DFT results

PuAu5 (P6/mmm) by DFT (PBEsol) => N(E) within ~0.2 eV of E_F 2.406 states/eV per atom, spin polarization near E_F 85.35 %, isotropic shear modulus μ (Hill approximation) 37.05 GPa, VRH Young's modulus 101.7 GPa, elastic constant C11 191.0 GPa, elastic constant C12 98.05 GPa
Ti5Te4 (I4/m) by r2SCAN meta-GGA => N(E) within ~0.2 eV of E_F 0.686 states/eV per atom
Ag2ZnSi2 (C2/m) by DFT (PBEsol) => atomic volume 17.4 Å³ per atom
SiO2 (I4/m) by r2SCAN meta-GGA => atomic volume 9.4 Å³ per atom; vs expt.: SiO2 (P3221): volume = 12.57 Å³/atom (diffraction)
TaNbB3 (Amm2), +0.5% strain applied along the [010] axis by DFT (PBEsol) => atomic volume 9.9 Å³ per atom
CTe2 (Pbcn), at 0.5 GPa by rVV10 => electron band mass 0.53 m0
AuSn2Bi (P4/mmm) by PET-OMat-S (machine-learned potential) => atomic volume 26.0 Å³ per atom
BeTe (F-43m), +1.2% strain applied along the [110] axis by DFT-LDA => electron band mass 0.35 m0